DFT results

BEEF-vdW run on Ba3PCl3 in Pm-3m, cubic finished: harmonic mean of the directional hole effective masses = 0.423 mₑ, G_VRH = 16.64 GPa, Young's modulus (Voigt–Reuss–Hill average) = 41.65 GPa, elastic stiffness constant C11 = 65.77 GPa, elastic stiffness constant C12 = 9.01 GPa
GGA-PBEsol run on InB6P7 in Imm2, orthorhombic finished: mean density of states in a window of roughly ±0.4 eV centred on EF = 0.091 states/eV per atom, G_VRH = 103.2 GPa, Young's modulus (Voigt–Reuss–Hill average) = 249.2 GPa, Voigt-Reuss-Hill Poisson ratio ν_VRH = 0.208, HV (empirical estimate) = 15.58 GPa, vL (polycrystal) = 8.773 km s⁻¹
HISS run on rutile SnO2 in P42/mnm, +2.4% biaxial strain in the (110) plane finished: theoretical lowest direct band-gap energy E_dir = 3.476 eV; vs lab value: unstrained SnO2 (P42/mnm): band gap = 3.6 eV (300 K, optical)
GGA-PBEsol run on Pb4SSe3 in P4/mmm, tetragonal finished: E_f = -0.54 eV atom⁻¹
BEEF-vdW run on BiTeO in I4/mmm, tetragonal finished: E_f = -0.70 eV atom⁻¹
r²SCAN run on Cs2KCo3Se6 in C2/m, monoclinic, +1.2% biaxial strain in the (100) plane finished: lowest q = 0 optical phonon frequency ν_opt (minus sign if imaginary) = 48.12 cm^-1
PET-OMAD-S (machine-learned potential) run on Co2N in Pnnm, orthorhombic, +2.4% biaxial strain in the (001) plane finished: lowest q = 0 optical phonon frequency ν_opt (minus sign if imaginary) = 154.8 cm^-1
r²SCAN run on Cs2H2FCl3 in Fmm2 finished: V/N = 28.1 Å3/atom
HSE run on MgZn4Se3Te2 in R3m, rhombohedral finished: theoretical lowest direct band-gap energy E_dir = 1.577 eV
GGA-PBEsol run on RuO2 in Pa-3, cubic finished: E_f = -1.07 eV atom⁻¹; vs lab value: RuO2 (P42/mnm): formation enthalpy = -305.1 kJ/mol (298 K, Kubaschewski thermochemical tables)
MACE-MPA-0 (machine-learned potential) run on Mg2GeZn2O5 in R3m, rhombohedral (remark: without LO-TO splitting) finished: ω_max(Γ) = 556 cm^-1
LDA run on La3YO in Pm-3m, cubic, at 2 GPa (remark: without LO-TO splitting) finished: ω_max(Γ) = 332 cm^-1